Calculated properties

formula	space group	system	theory	remark	result	experimental value
ordered BiSbSe1.5Te1.5	R3m	-1% uniaxial strain along [11-20]	PBE+D3(BJ)	doubtful: the gap is so narrow that the bands may be inverted	m_h* (harmonic average over directions) 0.166 m_e	-
Ba2AlTaO6 (barium aluminum tantalate)	P4/mmm	-1% biaxial strain in the (001) plane	HSE06@PBE	-	computed smallest direct gap 3.211 eV	-
VSnTe4	P3m1	-	PBE+D3(BJ)	-	cell length a 3.939 Å; c 12.27 Å; calculated density 6.848 g/cm³; avg. NN distance r_NN 2.828 Å	-
LiIn	Fd-3m	-	DFT (r2SCAN)	-	density of states within about 0.2 eV of the Fermi energy 0.126 states/eV per atom	-
HfSnO4	Cmmm	-	DFT (LDA)	-	average volume per atom 12.2 Å³/atom	-
Ag3TaSb2O9	P-3m1	-	DFT-PBE	-	average volume per atom 12.9 Å³/atom	-
ordered BaZr0.5Ti0.5O3	P4/mmm	+1.5% shear strain between [001] and [110]	rigid-ion Morse (force field)	-	energy relative to the unstrained structure 0.979 meV per atom; shear stress 1.521 GPa	-
Tc2Al	I4/mmm	-	DFT-PBEsol	-	average volume per atom 13.8 Å³/atom	-
MgH2O2	-	sheet	DFT-PBEsol	-	frequency of the lowest Γ-point optical mode (negative values denote imaginary frequencies) 273.9 1/cm	-
Ag2CuSn	Pmm2	-1% uniaxial strain along [001]	DFT (LDA)	-	average volume per atom 16.5 Å³/atom	-
MnTe (manganese monotelluride)	P63/mmc	+1.2% biaxial strain in the (0001) plane	DFT-PBE	doubtful: it relaxed to a cell whose proportions differ from the given one's by over 8%	average volume per atom 24.0 Å³/atom	unstrained MnTe (Fm-3m): volume = 26.73 Å³/atom (diffraction)
ordered Cd0.5Zn0.5Cl2	C2/m	-	DFT-PBE	-	electron band mass 0.38 m_e	-
calomel (mercury monochloride)	-	+2% biaxial strain in the (100) plane, other dimensions held	SevenNet-0+D3(BJ) (machine-learned potential)	-	energy relative to the unstrained structure 3.904 meV per atom; direction-averaged in-plane stress σ_ip (positive for tension) 1.046 GPa	-
ordered AuCl0.5Br0.5	I41md	-2.4% biaxial strain in the (001) plane	DFT-PBE	-	computed band gap E_g 2.05 eV	-
β-disodium disulfide	-	+1% biaxial strain in the (0001) plane	PET-OMat-S (machine-learned potential)	-	energy relative to the unstrained structure 0.986 meV per atom; direction-averaged in-plane stress σ_ip (positive for tension) 0.684 GPa	-
CuPt-ordered Ga0.5Al0.5As	-	-	HSE06@PBE	-	computed smallest direct gap 1.358 eV	-
GeSSe	Cc	-3% uniaxial strain along [001]	DFT-PBEsol	-	average volume per atom 25.2 Å³/atom	-
PdCd3	Pm-3m	on the lattice of PdAu3	MACE-MPA-0 (machine-learned potential)	-	G_VRH 36.40 GPa; VRH Young's modulus 99.92 GPa; elastic stiffness constant C11 155.6 GPa; elastic stiffness constant C12 118.1 GPa; elastic stiffness constant C44 56.64 GPa; Poisson's ratio (Voigt–Reuss–Hill average) 0.372	-
ordered Mo0.5W0.5Te2	-	sheet, -1.5% biaxial strain in its plane	HSE06@PBE	-	computed band gap E_g 1.65 eV	-
NbCr2Si6	C222	-2% biaxial strain in the (001) plane	PET-MAD-S 1.6 (machine-learned potential)	-	average volume per atom 12.3 Å³/atom	-
Pb2HfTiO6	Pmm2	-	DFT-PBEsol	-	computed band gap E_g 2.31 eV	-
CrMnPt2Cd2	R3m	-	DFT-PBE	not the ground state	average volume per atom 20.6 Å³/atom	-
Ta8C5	R-3m	+3% uniaxial strain along [0001], other dimensions held	MACE-MPA-0 (machine-learned potential)	-	energy relative to the unstrained structure 13.35 meV per atom; σ (uniaxial, tension positive) 10.37 GPa	-
ordered Ge0.5Si0.5S2	I-4	+1.5% uniaxial strain along [001]	DFT-PBE	-	average volume per atom 24.2 Å³/atom	-
ordered WS1.5Se0.5	P3m1	+1.2% biaxial strain in the (0001) plane	PBE+D3(BJ)	-	frequency of the lowest Γ-point optical mode (negative values denote imaginary frequencies) 28.34 1/cm	-
PtPd2NiSi4	Pm	-	LAK	-	density of states within about 0.2 eV of the Fermi energy 0.281 states/eV per atom	-
AlB5N6	Amm2	at 8 GPa	rev-vdW-DF2	-	longest Al–neighbour distance in the first coordination sphere 1.712 Å; volume change -13.18 %	-
In4ScSbAs5N	P3m1	-	DFT-PBEsol	-	formation energy per atom -0.04 eV per atom	-
TiZrGe	Cmcm	-2.4% biaxial strain in the (001) plane	DFT-PBEsol	-	cell length a 3.735 Å; length of lattice vector b 9.785 Å; c 5.685 Å; calculated density 6.768 g/cm³; avg. NN distance r_NN 2.615 Å; shortest Ti–neighbor distance in the first coordination shell 2.578 Å	-
ordered Sn0.5Ge0.5STe0.5Se0.5	-	sheet	DFT-PBE	-	work function φ 5.21 eV	-
Nb6CN2	P-3m1	-	MACE-MPA-0 (machine-learned potential)	-	compression modulus 241 GPa	-
YAlO3 (yttrium monoaluminate)	R3m	on the lattice of ScAlO3	TPSS	-	electron band mass 0.67 m_e	-